{"formula": "NiAs-type NiTe", "sg": "P63/mmc", "xc": "r2SCAN", "lattice constant a [Å]": 3.992, "lattice constant c [Å]": 5.289, "density [g/cm³]": 8.475, "mean distance to the nearest neighbour [Å]": 2.651, "mean distance from Ni to its 8 nearest neighbours [Å]": 2.654, "experimental value": "a = 3.97, c = 5.36 Å (NiAs type), density = 8.08 g/cm³ (NiAs type, powder, pycnometry)"}
{"formula": "hexagonal yttrium platinum gallium silicide (Y3PtGa3Si2)", "sg": "P-62m, No. 189", "xc": "PBEsol", "resistivity at 300 K [μΩ cm]": 52.7}
{"formula": "trigonal SrCaNBr", "sg": "P-3m1, No. 164", "xc": "r2SCAN", "theoretical smallest direct gap [eV]": 2.456}
{"formula": "monoclinic strontium magnesium iodide (Sr2MgI6)", "sg": "C2/m, No. 12", "xc": "r²SCAN+rVV10", "lattice constant a [Å]": 16.03, "lattice constant b [Å]": 4.514, "lattice constant c [Å]": 10.68, "density [g/cm³]": 4.229, "mean distance to the nearest neighbour [Å]": 3.089, "β of the conventional cell [°]": 102.2}
{"formula": "orthorhombic yttrium copper selenide (YCuSe2)", "sg": "Pnma, No. 62", "xc": "TPSSh", "theoretical smallest direct gap [eV]": 2.062}
{"formula": "trigonal titanium sulfide (Ti2S)", "sg": "P-3m1, No. 164", "xc": "PBEsol", "resistivity at 300 K [μΩ cm]": 45.8, "experimental value": "Ti2S (Pnnm): resistivity = 300 μΩ cm (293 K)"}
{"formula": "B2 RuAl", "case": "-1.5% isotropic strain within the (110) plane", "xc": "PET-MAD-S 1.6 (machine-learned potential)", "volume [Å³/atom]": 13.0, "experimental value": "unstrained RuAl (Pm-3m): volume = 13.39 Å³/atom (diffraction)"}
{"formula": "tetragonal Sr2PtZn intermetallic", "sg": "P4/mmm, No. 123", "xc": "PBEsol", "remark": "doubtful", "mean Fermi velocity [10⁵ m/s]": 5.283}
{"formula": "orthorhombic BaLa intermetallic", "sg": "Cmmm, No. 65", "xc": "PBEsol", "volume [Å³/atom]": 42.7}
{"formula": "orthorhombic SiSn", "sg": "Pmma, No. 51", "case": "+3.6% isotropic strain within the (001) plane", "xc": "PBEsol", "volume [Å³/atom]": 27.5}
{"formula": "rhombohedral gold aluminum sulfide (AuAlS2)", "sg": "R-3m, No. 166", "xc": "TASK", "electron effective mass [m_e]": 0.36}
{"formula": "tetragonal beryllium copper chloride (BeCu2Cl4)", "sg": "I-42m, No. 121", "xc": "GFN1-xTB (tight binding)", "lowest optical phonon at the zone centre (negative if imaginary) [cm⁻¹]": 77.60}
{"formula": "YNiGa", "sg": "P63/mmc", "xc": "PBEsol", "elastic constant C44 [GPa]": 44.62, "Poisson's ratio (Hill average)": 0.352, "longitudinal speed of sound in a polycrystal [km/s]": 4.515, "transverse speed of sound in a polycrystal [km/s]": 2.158, "elastic Debye temperature [K]": 276.2}
{"formula": "monoclinic beryllium magnesium cadmium telluride (BeMg2CdTe4)", "sg": "Cm, No. 8", "xc": "PBEsol", "longitudinal speed of sound in a polycrystal [km/s]": 3.663, "transverse speed of sound in a polycrystal [km/s]": 1.836, "elastic Debye temperature [K]": 196.5}
{"formula": "In2GaN3", "sg": "P3m1", "xc": "PBEsol", "volume [Å³/atom]": 14.1}
{"formula": "monoclinic indium copper tin sulfide (InCuSnS3)", "sg": "P21/m, No. 11", "xc": "PBEsol", "density [g/cm³]": 5.473, "mean distance to the nearest neighbour [Å]": 2.398, "lattice constant a [Å]": 3.899, "lattice constant b [Å]": 10.22, "lattice constant c [Å]": 6.246, "β of the conventional cell [°]": 106.6}